Task: estimate the GFN1-xTB (tight binding) result for ordered PbS0.2Se0.8 in P-1.
Answer: cell volume per atom 25.4 A^3/atom

Task: estimate the PET-OMat-S+D3(BJ) (machine-learned potential) result for TaRuFeAl in F-43m.
Answer: cell volume per atom 13.5 A^3/atom

Task: estimate the MACE-MPA-0 (machine-learned potential) result for Hf3ZrTi2Ge3 in Amm2.
Answer: cell volume per atom 18.2 A^3/atom

Task: estimate the PET-MAD-S 1.6+D3(BJ) (machine-learned potential) result for Fr3KBr4 in Cmmm (remark: doubtful: it relaxed to a cell whose proportions differ from the given one's by over 8%).
Answer: cell volume per atom 46.3 A^3/atom

Task: estimate the r2SCAN result for BaMoWO6 in P312.
Answer: cell volume per atom 15.5 A^3/atom

Task: estimate the PBEsol result for Cs4TeHI in I4mm.
Answer: cell volume per atom 45.2 A^3/atom

Task: estimate the r2SCAN result for Be2ZnHgS4 in Pm.
Answer: cell volume per atom 18.1 A^3/atom

Task: estimate the SG4 result for Sc4Cu5Ag in Amm2.
Answer: cell volume per atom 16.1 A^3/atom

Task: estimate the r2SCAN result for Zr6BiSb2O6 in Fmmm.
Answer: cell volume per atom 16.0 A^3/atom

Task: estimate the SevenNet-l3i5+D3(BJ) (machine-learned potential) result for Ca2Ag2Te2ICl in C2/m.
Answer: cell volume per atom 29.2 A^3/atom

Q: What does MACE-MPA-0+D3(BJ) (machine-learned potential) give for NbSe2IBr in P-1?
A: The cell volume per atom is 26.5 A^3/atom.

Q: What does LDA give for AgGaTe2 in P-4m2?
A: The cell volume per atom is 28.8 A^3/atom.
Experiment gives AgGaTe2 (I-42d) a volume of 29.51 Å³/atom (diffraction).

Q: What does BEEF-vdW give for CaP in P-62m?
A: The cell volume per atom is 24.5 A^3/atom.

Task: estimate the HSEsol result for CdZnGe2As4 in I-4.
Answer: cell volume per atom 23.3 A^3/atom

Task: estimate the HSE06 result for Zn3SSe2 in Cc.
Answer: cell volume per atom 22.0 A^3/atom

Task: estimate the r2SCAN result for MnFe7 in Cmmm (remark: doubtful).
Answer: cell volume per atom 12.2 A^3/atom

Task: estimate the HSE06 result for Ti2NbSb in P4/mmm.
Answer: cell volume per atom 17.9 A^3/atom

Task: estimate the r2SCAN result for BaSrCd3Hg in R3m.
Answer: cell volume per atom 29.0 A^3/atom

Task: estimate the OFR2 result for Au4Ag3CdIn in Cm.
Answer: cell volume per atom 17.7 A^3/atom

Task: estimate the HSE06 result for HgMoIr2 in P4/mmm.
Answer: cell volume per atom 15.7 A^3/atom

Task: estimate the LDA result for InAlSe3 in R3m.
Answer: cell volume per atom 24.6 A^3/atom

Task: estimate the PBEsol result for Ba2ScN4 in I4/mmm.
Answer: cell volume per atom 17.3 A^3/atom

Q: What does r2SCAN give for LaGe in Cmcm?
A: The cell volume per atom is 26.9 A^3/atom.
When it is measured, the volume is 26.46 Å³/atom (diffraction).

Task: estimate the HSE06 result for CuWO4 in P2_1/c (remark: not the ground state).
Answer: cell volume per atom 11.0 A^3/atom
In experiments on CuWO4 (P-1), the volume is 11.02 Å³/atom (diffraction).